Simulation summary

According to r2SCAN+rVV10, the (100) surface of Li2AgAsS4 (space group I-42m) (11.1 Å film) has a surface energy of 0.63 J/m².

At the HSE06 level, a neutral oxygen vacancy (V_{O}) (site 1 of 2) in tantalum dioxyfluoride (TaO₂F) (space group Imma, No. 74) (32-atom host supercell) shows a computed widest gap near the Fermi level of 3.395 eV, a computed gap between filled and empty levels of 0.000 eV and a largest spin moment on one atom of 0.122 μB. In the lab, undoped TaO2F (perovskite-type with empty A site, Pm-3m) shows a band gap of 4.1 eV (powder, diffuse reflectance).

According to HSE06, a (010) film of MnCr2TaO8 (about 10 Å thick (on the ordered crystal's own axes), with S for the outermost O) has a computed band gap of 0.00 eV.

According to N12, Mn₅FeNi₄ intermetallic (space group P4/m, No. 83) has a density of states within about 0.4 eV of the Fermi level of 0.978 states/eV per atom, a spin polarisation near the Fermi level of -6.89 % and a largest spin moment on one atom of 3.459 μB.

According to SG4, a neutral Fe-on-V antisite in Ti2V3Fe (space group R-3m) (24-atom cell) has a density of states within about 0.4 eV of the Fermi level of 0.882 states/eV per atom.

At the PBEsol level, a neutral vanadium vacancy (Vac_{V}) in hafnium vanadium nitride Hf₂VN₃ (space group P3̄m1, No. 164) (supercell size: 24 atoms, reference: pure elements) (remark: doubtful) shows a formation energy of 1.47 eV.

According to r2SCAN, the lutetium manganese selenide Lu₂MnSe₄ (space group I4₁/amd, No. 141) has a largest spin moment on one atom of 4.381 μB.

At the r2SCAN level, the (100) surface of rutile GeO2 (space group P42/mnm) (8.9 Å film) shows an ionization energy of 8.86 eV.

According to HSE06+D3(BJ), AgSCO₃F₃ (space group R3̄, No. 148) has a computed band gap of 4.73 eV.

According to HSE06, the (010) surface plane of zirconium nickel sulfide Zr₂NiS₄ (space group Cm, No. 8) (d_slab = 9.1 Å) has a computed smallest direct gap of 0.987 eV.

At the PBEsol level, the (100) surface plane of rubidium palladium phosphide Rb₂PdP₂ (space group Cmcm, No. 63) (d_slab = 6.5 Å) shows an electron affinity of 0.86 eV.

According to PBEsol, silicon-site arsenic (As_{Si}) in Ge₁₁Si (space group C2, No. 5) (1 out of 4) (remark: doubtful) has a substitution energy of 0.23 eV.

At the PBEsol level, a neutral bismuth vacancy (V_{Bi}) in yttrium cadmium bismuth oxide YCd₂BiO₆ (space group R3, No. 146) (40-atom host supercell) shows a net spin moment of the cell of 5 μB and a largest spin moment on one atom of 0.548 μB.

At the HSE06 level, oxygen-site nitrogen (N_{O}) in SOD-zinc(II) oxide (1 out of 12) (remark: doubtful) shows a computed widest gap near the Fermi level of 1.526 eV. Experiment gives undoped ZnO (phase not stated) a band gap of 3.2 eV (near room temperature).

At the HSE06 level, the lithium thorium thallium sulfide Li₂ThTl₂S₄ (space group C2/m, No. 12) shows a computed widest gap near the Fermi level of 2.627 eV and a computed gap between filled and empty levels of 2.627 eV.

At the r2SCAN level, Rb substituting for K in KBrF6 (space group R-3m) (1 in 8) shows a substitution energy of -0.07 eV.

According to r2SCAN, the (110) surface plane of MnFe₄PtNi₄ intermetallic (space group P4mm, No. 99) (d_slab = 3.6 Å) has a work function of 4.57 eV.

At the LDA level, Pt₆Pd₂Cu intermetallic (space group P6̄m2, No. 187) shows a formation energy of 0.01 eV per atom.

At the LDA level, a neutral yttrium-on-gold antisite (Y_{Au}) in YAuAgAl intermetallic (space group F4̄3m, No. 216) (32-atom host supercell) shows a density of states within about 0.4 eV of the Fermi level of 0.419 states/eV per atom.

According to SCAN, ScInCrWO8 (space group P3m1) (remark: doubtful: it includes the strain energy of another functional's geometry) has an energy of mixing from ScInW2O8 and ScInCr2O8 in the P-3m1 structure of 6.101 meV/atom.

At the mBEEF level, the (110) surface of Ti2Pd2AlSb (space group I-42d) (8.5 Å film) (remark: doubtful: it includes the strain energy of another functional's geometry) shows a surface energy of 1.70 J/m².

According to PBEsol+SOC, ruthenium-site palladium (Pd_{Ru}) in skutterudite NdRu₄Sb₁₂ (25% Pd-doped) has a density of states within about 0.4 eV of the Fermi level of 0.576 states/eV per atom, a net spin moment of the cell of 3.777 μB, a largest spin moment on one atom of 3.271 μB and a largest orbital moment on one atom, in size of 2.487 μB.

According to HSE06, ZrAgZn2 (space group P4/mmm) has a density of states within about 0.4 eV of the Fermi level of 0.442 states/eV per atom.

At the sX-LDA level, KNaCdSnS₄ (space group I4̄, No. 82) shows a computed smallest direct gap of 2.576 eV and a hole mass (harmonic mean over directions) of 0.879 m_e.

At the r2SCAN+rVV10 level, the lanthanum rhodium gallium silicide La₃Rh₁₈GaSi₁₁ (space group C2, No. 5) shows a density of states within about 0.4 eV of the Fermi level of 0.353 states/eV per atom.

At the SOGGA level, the (100) surface of Ti2IrGe2 (space group P4/mnc) (9.6 Å film) shows a computed band gap of 0.00 eV.

According to MACE-MPA-0 (machine-learned potential), Se substituting for N (next to 1 Al, 2 Ga and 1 Sc) in ScGa2AlN4 (space group Amm2) (1 in 16) has a substitution energy of 1.85 eV.

At the SOGGA11 level, titanium-site iron (Fe_{Ti}) (6-fold site) in ε-titanium monoxide (1 out of 18) (remark: doubtful: the average over energy may be far from the value at the Fermi level itself, and can even change the other way) shows a density of states within about 0.4 eV of the Fermi level of 0.235 states/eV per atom.

According to r2SCAN, the (101) surface plane of V₂Sn intermetallic (space group I4/mmm, No. 139) (d_slab = 12.1 Å) has a work function of 3.42 eV.

According to r2SCAN+D3(BJ)-ATM, FrCsH₂O₂ (space group Cm, No. 8) has a volume of 18.9 Å³ per atom.

According to TM, Pd3B (space group P6322) has a density of states within about 0.4 eV of the Fermi level of 0.366 states/eV per atom.

At the vdW-DF-cx level, the (010) surface of Ru2CuAl3 (space group Cmmm) (12.5 Å film) shows a density of states within about 0.2 eV of the Fermi level of 0.359 states/eV per atom.